MgGa2GeO6 (R3, No. 146), in the MgGa2SnO6 lattice
functional: HSE06+BSE
reflectance at 589 nm: 12.35 %
refractive index at 589 nm: 2.083

Sr2Sc2O5 (P4/mmm, No. 123), under uniaxial strain of -2% in the [100] direction
functional: mBJ
theoretical band gap: 4.1 eV

GaB2N2P (P3m1, No. 156)
functional: LAK
theoretical band gap: 0.9 eV

Cu4Mg2SiGeS8 (Amm2, No. 38)
functional: PBEsol
electron effective mass: 0.24 m_e

IrNi3Ge2Si2 (Pm, No. 6)
functional: PET-OMat-S (machine-learned potential)
remark: without LO-TO splitting
highest zone-center phonon: 384 cm-1

CrCoPt6 (P4mm, No. 99)
functional: HSE06
density of states within about 0.4 eV of the Fermi level: 0.595 states/eV per atom
largest spin moment on one atom: 3.462 μB

SrCa2N2 (P-3m1, No. 164)
functional: PET-MAD-S 1.6 (machine-learned potential)
bulk modulus: 67 GPa

YNi2Zn (Pmma)
functional: PET-OMat-S (machine-learned potential)
lowest optical phonon at the zone centre (negative if imaginary): 71.97 cm⁻¹

Ba2PtCuSb2 (P-6m2), -3% biaxial strain in the (0001) plane
functional: MACE-MPA-0 (machine-learned potential)
volume: 29 Å³/atom

ZnInPO (Pmc21)
functional: v2-sregTM
theoretical band gap: 0.0 eV

BaAgN (C2/c, No. 15)
functional: r2SCAN
volume: 23 Å³/atom

hexagonal graphite (C), under uniaxial strain of +1.5% in the [1-100] direction
functional: r2SCAN+rVV10
volume: 9 Å³/atom
expt.: unstrained C (P63/mmc): volume = 8.82 Å³/atom (diffraction)